DFT results

Ba2ZrSnO6 (Fm-3m) by rigid-ion Morse (force field) → atomic volume 14 Å3/atom
BaCa2P2 (P-3m1) by SCAN → atomic volume 31 Å3/atom
CdBeSSe (Pmm2) by DFT (r2SCAN) → bulk modulus B 70 GPa
CoPS (Pmn21), +2% strain applied along the [100] axis by hybrid DFT (HSE06) → atomic volume 13 Å3/atom
zinc-blende SnC (F-43m) by DSH → computed electronic band gap 1.4 eV
BC8 Si, +1.5% equibiaxial strain in (110), other strain components zero by PET-OMat-S (machine-learned potential) (remark: without LO-TO splitting) → maximum zone-center phonon frequency (no LO-TO splitting) 434 cm^-1 [expt.: unstrained Si (Fd-3m): highest zone-centre phonon = 520.9 cm⁻¹ (Raman)]
In2AlN3 (I-4m2) by GW (G₀W₀@r²SCAN) → computed electronic band gap 1.4 eV
PtZrSe2Te2 (P3m1), -0.75% strain applied along the [11-20] axis by HSE06+D3(BJ) → computed electronic band gap 0.0 eV
Zn3Mg2S4Te (R3m) by DFT (PBEsol) → modulus of rigidity (Hill average) 17.28 GPa, E_VRH 47.34 GPa, single-crystal elastic constant C11 94.41 GPa, single-crystal elastic constant C12 45.28 GPa, single-crystal elastic constant C13 37.51 GPa, single-crystal elastic constant C33 117.8 GPa
Ti2TaIn (P4/mmm) by PET-OMat-S (machine-learned potential) → heat of formation -0.1 eV per atom
MgAl3O (Pm-3m) by DFT (PBEsol) → near-Fermi-level density of states (DOS, window half-width ≈ 0.2 eV) 0.720 states/eV per atom
GaIn4N5 (C2/m) by hybrid DFT (HSE06) → computed electronic band gap 1.2 eV [expt.: Ga0.2In0.8N (alloy, P63mc): band gap = 0.98 eV (film, 10 K, photoluminescence)]
Ga3AlSbAs3 (Amm2) by DFT (PBEsol) → atomic volume 24 Å3/atom
SnGeSi (C2/m) by hybrid DFT (HSE06) → computed electronic band gap 0.5 eV
ScCuSe2 (P3m1) by DFT (r2SCAN) → atomic volume 25 Å3/atom
Nb2S (P4/nmm), +1% strain applied along the [110] axis by DFT-LDA → atomic volume 16 Å3/atom
ZrSi2O6 (P-31m) by DFT-LDA → elastic-constant Debye temperature T_D 874.6 K
IrTiGe (F-43m) by DFT (PBEsol) → heat of formation -0.6 eV per atom
wurtzite CdTe (P63mc) by WC → atomic volume 34 Å3/atom [expt.: CdTe (F-43m): volume = 34.01 Å³/atom (diffraction)]
Sn4S6TeSe (Pm) by HSE06+D3(BJ) → heat of formation -0.5 eV per atom
Sr4AsSbBr2 (P2/m) by DFT (PBEsol) → wavenumber of the lowest-lying optical phonon at the Brillouin zone centre (negative if imaginary) 38.21 cm^-1
PdNiPt8 (P4/m) by DFT (r2SCAN) (remark: without LO-TO splitting) → maximum zone-center phonon frequency (no LO-TO splitting) 197 cm^-1
TeSe2 (R-3m), +3% biaxial strain in the (0001) plane by rev-vdW-DF2 → E_strain 11.81 meV per atom, average in-plane stress (tensile positive) 2.165 GPa
Al5P3BiSb (R3m), +3.6% shear strain between [1-100] and [0001] by PET-MAD-S 1.6 (machine-learned potential) (remark: without LO-TO splitting) → maximum zone-center phonon frequency (no LO-TO splitting) 448 cm^-1
Ag2GaBS4 (I-4) by vdW-DF-cx → electron effective mass 0.20 m_0
GeSbO2I (I4mm) by DFT (PBEsol) → harmonic mean of the directional hole effective masses 1.130 m_0
CdSb-type ZnAs, -2.4% strain applied along the [010] axis by DFT (PBEsol) → wavenumber of the lowest-lying optical phonon at the Brillouin zone centre (negative if imaginary) 48.30 cm^-1, directionally averaged lattice thermal conductivity κ_L at 300 K 2.702 W/m-K, mean phonon thermal conductivity κ_ph at 300 K, excluding phonon-isotope scattering 2.713 W/m-K [expt.: unstrained ZnAs (Pbca): thermal conductivity = 2 W/(m K) (295 K, total conductivity measured at 2-400 K)]
GaInNSb (Pmn21) by AM05 → near-Fermi-level density of states (DOS, window half-width ≈ 0.2 eV) 0.269 states/eV per atom
Ga2SbBi (P-4m2) by DFT (r2SCAN) (remark: without LO-TO splitting) → maximum zone-center phonon frequency (no LO-TO splitting) 206 cm^-1
ZnHg2MgTe4 (Pmm2) by r²SCAN+rVV10+SOC → heat of formation -0.5 eV per atom
Al5Hf (Cmmm) by DFT-LDA (remark: doubtful: it includes the strain energy of another functional's geometry) → heat of formation -0.2 eV per atom
GaNa2LuS4 (I-4) by PET-MAD-S 1.6 (machine-learned potential) → atomic volume 26 Å3/atom